DFT results

Calculations on the (11-20) surface of Cu₃AgPt in R3m (6.8 Å thin film) with EAM (force field) yield a surface energy per unit area of 1.74 J/m2.

Calculations on the (11-20) surface of cadmium germanium nitride in P3m1 (8.2 Å thin film) with DFT (PBEsol) yield a surface energy per unit area of 0.68 J/m2.

With DFT (PBEsol), we obtain for a 2D form of Co₃CrS₄Br₄ a net magnetization of 0.25 Bohr magnetons per atom.

Calculations on AlIn₂PSb₂ in Cm with DFT (PBEsol) yield a volume per atom of 29.2 Å3/atom.

With PBE+D3(BJ), we obtain for a neutral vacancy on the selenium sublattice (site 1 of 3) in W₂SSe₃ in P3m1 (24-site supercell) a calculated largest spacing between adjacent energy levels near the Fermi level of 0.580 eV and a calculated energy separation between the highest filled and lowest empty states of 0.580 eV.

Calculations on SnHfGeSiO8 in Pmmm with SevenNet-l3i5 (machine-learned potential) yield a formation energy per atom of -2.17 eV/atom.

Calculations on the (100) surface of PtHfGe₂ in Pmn2₁ (3.9 Å thin film) with rev-vdW-DF2 (remark: doubtful: it includes the strain energy of another functional's geometry) yield a surface energy per unit area of 1.36 J/m2.

Calculations on a 2D form of In₄Se₃S in Pm (number of layers: 2) with MACE-MPA-0+D3(BJ) (machine-learned potential) yield an energy of cleavage of 0.29 J/m2.

Calculations on a neutral tantalum antisite on the tungsten site in WTaC in P3m1 (27-site supercell) with r2SCAN+SOC yield a density of states within about 0.4 eV of the Fermi energy of 0.337 states/eV per atom.

Calculations on Ni2B in I4/mcm with DFT (PBEsol) yield a calculated VBM–CBM gap of 0.00 eV. Measurements on it find a band gap of 0 eV (metallic, no gap).

Calculations on a 2D form of Si₃H in P-3m1 (1-layer) with LAK yield an ionization potential (IP) of 4.91 eV.

Calculations on the (100) surface of TiGeSi in C2/c (4.2 Å thin film) with DFT (PBEsol) yield a workfunction of 4.38 eV.

Calculations on Sc2InY3Al6N12 in P31m with SCAN yield a m_e* of 0.29 m₀.

With r2SCAN+D3(BJ), we obtain for a neutral Se vacancy (site 3 of 6) in HfTaSe3Te in Pm (24-atom cell, from the pure elements) a defect formation enthalpy ΔH_f of 3.19 eV.

With DFT (PBEsol), we obtain for the (100) surface of AuAgS in Cmcm (8.9 Å thin film) an EA of 4.39 eV.

With DFT (r2SCAN), we obtain for the (100) surface of CdSnO3 in C2/m (5.8 Å film) an ionization potential (IP) of 7.30 eV.

With HSE06@PBE, we obtain for layered hexagonal AlN in P63/mmc a calculated VBM–CBM gap of 4.70 eV. Experimentally, AlN (2H, P63mc) has a band gap of 6.2 eV (direct).

With DFT-LDA, we obtain for CrNaSSe in R3m a net magnetization of 0.75 Bohr magnetons per atom.

With DFT (PBE), we obtain for Ge substituting for Al (site 6 of 6) in TaNb3Al12 in Pmmm (8.33% Ge) a density of states within about 0.4 eV of the Fermi energy of 0.248 states/eV per atom.

With DFT (PBE), we obtain for a gallium-on-germanium substitution (site 1 of 3) in SnGe₃C₄ in Pm (site fraction 1/12) an energy of substitution of -0.35 eV.

Calculations on the (010) surface of ZnMg₅O₆ in Cmmm (6.3 Å thin film) with DFT-LDA yield a calculated VBM–CBM gap of 2.33 eV.

Calculations on a slab model of the (11-20) surface of calcium magnesium silicide (approximately 9 Å thick, indexed in the ordered unit cell, with Sc on the outermost Mg sites) with DFT (PBEsol) yield an avg. NN distance r_NN of 2.779 Å, a thickness t measured between outermost atomic centres of 7.544 Å and a shortest interatomic distance between a substituted site and the remainder of the film of 2.607 Å.

With DFT (PBE), we obtain for PbSbAsO₆ in P312 a m_e* of 0.36 m₀.

Calculations on Mg2Cd2HgSSe4 in Pm with DFT (PBEsol) yield an average distance between Cd and its 4 nearest neighbours of 2.615 Å and an average distance between Mg and its 4 nearest neighbours of 2.548 Å.

Calculations on InAlScYN₄ in Pmm2 with DFT (r2SCAN) yield a calculated VBM–CBM gap of 1.71 eV.

Calculations on the (010) surface of GST-225 in Cm (9.0 Å thin film) with DFT (r2SCAN) yield a workfunction of 4.77 eV. In experiments on Ge2Sb2Te5 (metastable rock salt, Fm-3m), the work function is 5.1 eV (film, (111) face, laser photoemission).

With HSEsol, we obtain for a 2D form of 3R-molybdenum diselenide (number of layers: 2) (remark: doubtful) an EA of 3.86 eV.

With DFT (r2SCAN), we obtain for the (110) surface of Pd₃Al₂ in I4/mmm (6.5 Å thin film) (remark: doubtful: it includes the strain energy of another functional's geometry) a surface energy per unit area of 1.47 J/m2.

Calculations on a neutral molybdenum interstitial in ReMo₃S₈ in Pmm2 (24-site supercell) with DFT-LDA (remark: doubtful: the cells may differ in a second way, such as a distortion that only some of them made, so their differences needn't come from the stated change) yield a density of states within about 0.4 eV of the Fermi energy of 0.314 states/eV per atom.

Calculations on the (100) surface of TaV in P21/m (5.5 Å film) with DFT (PBE) yield an avg. NN distance r_NN of 2.567 Å, a slab thickness between the outermost nuclei of 4.241 Å and a minimum atomic pair distance r_min of 2.451 Å.

With DFT (PBEsol), we obtain for the (010) surface of Al₄TaTi in Amm2 (5.9 Å thin film) a workfunction of 4.36 eV.

Calculations on the (0001) surface of scandia in P-3m1 (11.1 Å thin film) with rigid-ion Morse (force field) yield a surface energy per unit area of 0.53 J/m2.